First-principles data

compound & symmetry & system & theory & remark & result & lab value \\
\hline
IrAsTe & Pca2$_1$ & -0.75% [010] uniaxial strain & mBJ & - & hole mass (harmonic mean over directions) 0.353 m_e & - \\
IrIn$_2$ intermetallic & Fddd & (001) in-plane biaxial strain of +3% & HSE06 & - & theoretical band gap 0.00 eV & - \\
zinc bromide ZnBr$_3$ & C2 & - & HSE06 & doubtful: it includes the strain energy of another functional's geometry & formation energy -0.83 eV per atom & - \\
magnesium cadmium zinc telluride Mg$_2$Cd$_2$ZnTe$_5$ & Imm2 & - & r²SCAN & - & theoretical smallest direct gap 1.846 eV & - \\
CrPt2 & I4/mmm & - & SevenNet-0 (machine-learned potential) & - & bulk modulus 276 GPa & - \\
CsKInBi & R3m & at 2 GPa & BLYP & - & hole mass (harmonic mean over directions) 0.666 m_e & - \\
Pd$_4$NiCuSn$_2$ intermetallic & Pmmm & strained +1.5% in shear between [010] and [001] & r²SCAN & - & mean distance to the nearest neighbour 2.693 Å; shortest distance from Ni to its first shell of neighbours 2.668 Å; longest distance from Ni to its first shell of neighbours 2.802 Å & - \\
manganese ditelluride & Cmce & (001) in-plane biaxial strain of -1.6% & rev-vdW-DF2 & - & volume 25.3 Å³ per atom & unstrained MnTe2 (Pa-3): volume 27.89 Å³/atom (diffraction) \\
Ti$_2$PBi & P6$_3$/mmc & - & HSE06 & - & density of states within about 0.2 eV of the Fermi level 0.271 states/eV per atom & - \\
InGa6As7 & R3m & - & MACE-MPA-0 (machine-learned potential) & - & formation energy -0.32 eV per atom & - \\
Fe$_2$Co$_7$Pt$_3$ intermetallic & Cm & - & PBEsol & - & theoretical band gap 0.00 eV & - \\
Zn$_2$Be$_4$Se$_5$Te & P3m1 & (0001) in-plane biaxial strain of +0.5% & PBEsol0 & - & theoretical band gap 3.48 eV & - \\